Ag1 Bi1 Ca2 Te4 [P2/m] by PBEsol => bulk modulus K 47 GPa
K3 Se4 Ta1 [I-42m] by PET-OMAD-S (machine-learned potential) => volume per atom 40 A^3/atom
NaBaCdP [P4/nmm] by HSE06 => volume per atom 30 A^3/atom
beta-cristobalite silica [I-42d] by HSE06 => a-axis length 5.032 Å, c lattice constant 7.332 Å, ρ 2.150 g/cm³, average nearest-neighbor distance ⟨dNN⟩ 1.609 Å, smallest first-neighbour distance of silicon 1.609 Å, longest Si bond length in the first coordination shell 1.609 Å [observed: a = 5.07, c = 7.17 Å (β-cristobalite); SiO2 (phase not stated): density 2.65 g/cm³ (crystalline)]
Rb2ZrBr5Cl [I4mm] by HSE06 => calculated VBM–CBM gap 3.9 eV
B3 Zr2 [Cmcm] by r²SCAN => bulk modulus K 208 GPa
Pd1 Pt2 Ru1 Si4 [Pm] by PBEsol => ΔEf -0.7 eV per atom
C2H8BrNOGe [P-1], at 4.5 GPa by HSE06+D3 => calculated direct gap Eg,dir 5.141 eV
L10 FeNi [P4/mmm], -2.4% uniaxial strain along [001] by PBEsol => magnetic moment per atom 1.6 μ_B/atom [observed: unstrained Fe0.5Ni0.5 (alloy, Fm-3m): saturation moment per atom 1.65 μB (magnetisation)]
In2 Pb2 Po2 S3 [P-3m1], biaxial ε∥ = +1.6%, (0001) plane by HSE06 => calculated direct gap Eg,dir 0.376 eV
Ag4 Al1 Mg5 [P4/mmm] by MACE-MPA-0 (machine-learned potential) => polycrystalline shear modulus in the Voigt-Reuss-Hill approximation 18.46 GPa, VRH Young's modulus 49.76 GPa, elastic constant C11 69.28 GPa, elastic constant C12 50.19 GPa, elastic constant C13 52.07 GPa, elastic constant C33 53.72 GPa
Mn3 S2 Sn2 [R-3m] by PBEsol => a-axis length 5.330 Å, c lattice constant 13.49 Å, ρ 7.000 g/cm³, average nearest-neighbor distance ⟨dNN⟩ 2.343 Å